Simulation summary

At the r2SCAN level, Zr6CdTl (space group Fm-3m) shows a G-modulus of 50 GPa and a tensile modulus of 129 GPa.
Measurements on SrAl4O7 (C2/c) find an optical gap of 5.11 eV (powder, doped with 15% Dy3+, combustion synthesis, UV absorption). Measurements on SrAl4O7 (β, orthorhombic, Cmme) find a density of 4.84 g/cm³ (single crystal, X-ray density, phase prepared at high pressure). According to HSE06, SrAl4O7 (space group C2/c) has a calculated minimum direct band gap of 5.54 eV, a calculated band gap with SOC of 5.54 eV, a ρ of 3.25 g cm⁻³ and a formation energy with respect to competing phases of 1 meV/atom.
At the r2SCAN level, a (001)-oriented ScVP surface (space group Pnma) shows an electron work function of 3.47 eV.
According to r2SCAN, NaSbS2 (space group C2/m) has an ε_inf of 17.01.
At the r²SCAN+U level, GaCrO3 (space group C2/c) shows a ρ of 4.95 g cm⁻³ and a formation energy with respect to competing phases of 97 meV/atom.
According to r²SCAN+rVV10, BaGaBi2 (space group C2/c) has a ρ of 7.97 g cm⁻³, a formation energy with respect to competing phases of 49 meV/atom, an atomisation energy per atom of 3.18 eV atom⁻¹ and a D(EF) of 0.43 per eV per atom.
According to r2SCAN, Ca5TaN5 (space group Pbcm) has a G-modulus of 47 GPa and a tensile modulus of 120 GPa.
At the r2SCAN level, ullmannite-type NiSbSe shows a spectral width of the hyperbolic region of 0.00 eV, a chroma √(a*² + b*²) of 6, a CIE L* of 75, a redness (a*) of 2, a b* of -6 and a smallest principal value of ħω_p of 2.93 eV.
At the r2SCAN level, a (001)-oriented La4C5Cl2 surface (space group C2/m) shows an E_surf of 0.83 J m⁻².
According to HSE06, on the structure from r²SCAN, CaIn2O4 (space group Fd-3m) has an ion-clamped dielectric constant from the HSE06 hybrid functional of 3.52.
Measurements on CaSO4 (Cmcm) find a volume of 12.76 Å³/atom (diffraction) and a bulk modulus of 54 GPa (anhydrite). At the AFQMC on the volume (with the RPA's size correction) level, anhydrite (CaSO4) (space group Cmcm) shows an AFQMC equilibrium volume of 12.66 Å^3/atom, a ΔV/V (AFQMC − DFT) of 1.4 % and a B0 (AFQMC) of 71 GPa.
According to Ziman's formula (on r²SCAN's electron-phonon coupling, with PBEsol's spin-orbit correction), Nb4SnC2 (space group Cmcm) has a r2SCAN phonon-limited temperature coefficient of resistivity α at room temperature with any correction for spin-orbit coupling of 0.384 % per K.